Simulation summary

[revTPSS] TiCoMoAl in F-43m, on the lattice of TiWMoAl: computed VBM–CBM gap = 0.00 eV
[GGA-PBEsol] β-silicon nitride, -1.6% biaxial strain in the (0001) plane (remark: without LO-TO splitting): highest Γ-point phonon frequency = 1066 cm^-1 [lab value: unstrained Si3N4 (beta, P63/m): highest zone-centre phonon = 1045 cm⁻¹ (ceramic, 300 K, micro-Raman)]
[MACE-MPA-0 (machine-learned potential)] VMoB4 in Pmmm: volume = 8.3 Å³ per atom
[PBE+D3(BJ)] GaBAsSb in R3m: electron effective mass m* = 0.29 mₑ
[GGA-PBEsol] ordered Mg0.25Zn0.75Se in P3m1: hole conductivity effective mass (directional harmonic mean) = 0.296 mₑ, VRH shear modulus G = 23.20 GPa, VRH-averaged elastic modulus E = 61.60 GPa, stiffness matrix element C11 = 93.61 GPa, stiffness matrix element C12 = 45.97 GPa
[GGA-PBEsol] MoGeSi in I4mm, +1% biaxial strain in the (001) plane: E_strain = 3.648 meV atom⁻¹, average in-plane normal stress (+ tensile, − compressive) = 4.142 GPa
[r²SCAN] cupric oxide in P42/mnm (remark: doubtful: the cell is unstable against strain in DFT): stiffness matrix element C11 = 191.2 GPa, stiffness matrix element C12 = 129.2 GPa, stiffness matrix element C13 = 130.7 GPa, stiffness matrix element C33 = 182.5 GPa, stiffness matrix element C44 = -257.2 GPa
[GGA-PBE] Hf2ZrNbO8 in R3m, on the lattice of Hf2ZrGeO8 (remark: doubtful): electronic density of states near the Fermi level (within about 0.4 eV) = 0.326 states/eV per atom
[LDA] La2SSe2 in P-6m2: B0 = 55 GPa
[EAM (force field)] Fe4CoPdNi2 in Amm2, +4.5% biaxial strain in the (001) plane (remark: doubtful: this method may have relaxed the cell to another structure than the given one): E_strain = 11.12 meV atom⁻¹, average in-plane normal stress (+ tensile, − compressive) = 5.157 GPa
[GGA-PBEsol] WSO6 in P4212: formation energy per atom = -1.23 eV/atom
[GGA-PBE] tetragonal dimanganese antimonide in P4/nmm, -1.5% uniaxial strain along [001] (remark: doubtful): E_strain = 1.392 meV atom⁻¹